Simulation summary

crystal & symmetry & system & measured & functional & result \\
\hline
hcp Re & P63/mmc & +2.4% biaxial strain in the (0001) plane & unstrained Re (P63/mmc): resistivity = 17.5 μΩ cm (single crystal, in the basal plane, 275 K), electron–phonon coupling constant = 0.46 (by McMillan's formula, McMillan formula from Tc and Debye temperature); unstrained Re (hcp, P63/mmc): resistivity = 17.63 μΩ cm (single crystal, along c, 300 K) & GGA-PBEsol & minimum optical phonon frequency ω_min at the Γ point (imaginary modes negative) 99.99 cm-1; ab-plane electron-phonon resistivity at 300 K 24.31 μΩ-cm; phonon resistivity ρ_ph parallel to c at T = 300 K 16.70 μΩ-cm; electron-phonon mass enhancement parameter λ 0.934; average distance an electron travels between collisions at 300 K 3.256 nm \\
Ca2PI & R-3m & -0.8% biaxial strain in the (11-20) plane & - & HSE06@PBE & calculated E_g (direct) 2.720 eV \\
RuNiAl2 & No. 225 & - & - & GGA-PBEsol & ΔH_f -0.68 eV per atom \\
NaCl-type calcium sulfide & - & - & band gap = 4.43 eV & GW (G₀W₀@PBE) & calculated band gap 4.02 eV \\
CaZn2As2 & No. 164 & - & - & GGA-PBE & hole effective mass m_h* harmonically averaged over directions 0.145 m0 \\
Ga3AlSb4 & P-4m2 & - & - & GGA-PBEsol & cell volume per atom 28.7 Å³ per atom \\
SrCa3Zn2N4 & No. 38 & - & - & DFT-LDA & alloy formation enthalpy from the I4/mmm parent compounds Ca2ZnN2 and Sr2ZnN2 25.18 meV atom⁻¹ \\
GaAlN2 & No. 160 & -1% uniaxial deformation along [1-100] & - & GGA-PBE & total energy per atom referenced to zero strain 0.991 meV atom⁻¹; uniaxial stress (tension positive) -2.885 GPa \\
LaCo2B2 & I4/mmm & - & - & r2SCAN+rVV10 & electronic DOS in a window of about ±0.2 eV centered on the Fermi energy 0.399 states/eV per atom; direction-averaged Drude plasma frequency 3.939 eV; unscreened plasma energy in the basal plane 3.611 eV; intraband plasma energy for polarisation parallel to the c axis 4.524 eV; ρ × λ (directional average) 14.27 10⁻¹⁶ Ω m²; product of resistivity and electron mean free path in the ab plane 16.60 10⁻¹⁶ Ω m² \\
GeSiC2 & R3m & -3.6% biaxial strain in the (11-20) plane & - & HSE06@PBE & calculated E_g (direct) 2.767 eV \\
Hg2ZnSe3 & No. 156 & - & - & GGA-PBEsol & minimum optical phonon frequency ω_min at the Γ point (imaginary modes negative) 20.29 cm-1 \\
antifluorite lithium selenide & - & - & volume = 18.05 Å³/atom (diffraction) & PET-OMat-S+D3(BJ) (machine-learned potential) & cell volume per atom 16.7 Å³ per atom \\